DFT results

With LDA, we obtain for ZnSnN2 [R-3m] (on the lattice of ZnGeN2) a G_Hill of 165.0 GPa, an E_Hill of 432.4 GPa, an elastic modulus C11 of 676.8 GPa, an elastic modulus C12 of 278.9 GPa and an elastic modulus C13 of 230.5 GPa.
With HSE06@PBE, we obtain for MgO [Fm-3m] (+1% biaxial strain in the (001) plane) a calculated energy band gap of 6.35 eV. Experiment gives unstrained MgO (magnesia, Fm-3m) a band gap of 7.8 eV.
Calculations on MgCdHg3ZnTe6 [P1] (+1.2% uniaxial strain along [010]) with r2SCAN yield a maximum distance from Mg to its first-shell neighbors of 2.806 Å and a mean transverse normal strain of -0.387 %.
Calculations on CuPt-ordered In2PAs [R3m] with GFN1-xTB (tight binding) yield a wavenumber of the lowest-lying optical phonon at the Brillouin zone centre (negative if imaginary) of 28.69 cm⁻¹.
With rigid-ion Morse (force field), we obtain for rutile SnO2 (+2.4% biaxial strain in the (110) plane) a volume per atom of 12.4 Å³ per atom. In the lab, unstrained SnO2 (P42/mnm) shows a volume of 11.92 Å³/atom (diffraction).
With PBE, we obtain for CuScO2 [P4/mmm] an electronic density of states near the Fermi level (within about 0.2 eV) of 0.301 states/eV per atom and a ⟨v_F⟩ of 5.095 10⁵ m/s.
With PBE, we obtain for GaAlN2 [Cm] a min. NN distance for Ga of 1.956 Å.
With PET-OMAD-S (machine-learned potential), we obtain for TiO2-II [Pbcn] a volume per atom of 10.1 Å³ per atom. As measured, TiO2 (P42/mnm) has a volume of 10.39 Å³/atom (diffraction).
Calculations on Pb3HfTi2O9 [Cmmm] with mBJ (remark: doubtful) yield an electron band mass of 1.19 m₀.
With rVV10, we obtain for FeBr3 [R-3] (+2.4% biaxial strain in the (0001) plane, other dimensions held) a wavenumber of the lowest-lying optical phonon at the Brillouin zone centre (negative if imaginary) of -57.05 cm⁻¹.
Calculations on Mg4SnSiO8 [P3m1] with r2SCAN yield a direction-averaged hole mass m_h (harmonic mean) of 3.628 m₀.
With PBE, we obtain for Pt4Zn3Ga3 [P2/m] (+1.6% biaxial strain in the (001) plane) a volume per atom of 16.9 Å³ per atom.
Calculations on SnGeO2 [P4mm] with rev-vdW-DF2 yield an electron band mass of 0.28 m₀.
Calculations on Ga3Te2S [P-3m1] (P-3m1 order with 33% unlike pairs) with r2SCAN yield an electronic density of states near the Fermi level (within about 0.4 eV) of 0.390 states/eV per atom.
Calculations on VWCO [R3m] with PET-OMAD-S (machine-learned potential) yield a wavenumber of the lowest-lying optical phonon at the Brillouin zone centre (negative if imaginary) of 182.6 cm⁻¹.
Calculations on Sc5YN6 [C2/m] with PET-MAD-S 1.6+D3(BJ) (machine-learned potential) yield a volume per atom of 11.7 Å³ per atom.